First-principles data

- PbSeO3 (P41, No. 76): DFT-HSE06 calculated Eg 4.31 eV; vs experiment: PbSeO3 (P21/m): band gap 3.17 eV
- SnPt2Lu2 (P42/mnm, No. 136): DFT-r2SCAN density ρ 13.72 g/cm³, energy relative to competing phases 37 meV atom⁻¹, atomization energy per atom 5.85 eV atom⁻¹, density of states at the Fermi level 0.42 per eV per atom
- ZnDy3C (Pm-3m, No. 221): r²SCAN+rVV10 (remark: 4f moments left out) largest atom-resolved magnetic moment 0.24 μB, spontaneous magnetization 0.11 T, magnitude of the spin polarisation of the Fermi-level density of states 67 %, energy of the lowest non-ferromagnetic order relative to the ferromagnetic state 55 meV per magnetic atom
- Pt6NiSc (Fm-3m, No. 225): DFT-r2SCAN calculated Eg 0.00 eV
- Sc3Pd2Rb3Se10 (Cm, No. 8): r²SCAN+rVV10 magnetization M 0.00 μ_B/atom
- Fe2Na2Cl9 (P-1, No. 2): r²SCAN+rVV10 formation energy -1.29 eV atom⁻¹
- TaKI3Cl3 (R3m, No. 160): DD-r²SCANH with spin-orbit coupling calculated Eg 2.48 eV
- GaAuNa4 (I4/mcm, No. 140): r²SCAN+rVV10 magnetization M 0.00 μ_B/atom
- TiZnBi2O6 (Amm2, No. 38): HSE06+D3 V/N 14.6 Å^3/atom
- LiBO2 (P-4m2, No. 115): DFT-HSE06 V/N 7.0 Å^3/atom; vs experiment: LiBO2 (P21/c): volume 9.26 Å³/atom (diffraction)
- RbAs2F7 (C2/c): the learned potential PET-MAD, at its own relaxed structure and not DFT's MLIP-relaxed volume 16.50 Å^3/atom, formation energy from a machine learning potential at its own optimized geometries -2.431 eV atom⁻¹, formation energy with respect to competing phases, with relaxations and energies from the same ML interatomic potential 34 meV atom⁻¹
- Ba3FeS5 (I4/mcm): r²SCAN+rVV10 density ρ 4.39 g/cm³, energy relative to competing phases 35 meV atom⁻¹, atomization energy per atom 4.79 eV atom⁻¹, density of states at the Fermi level 0.54 per eV per atom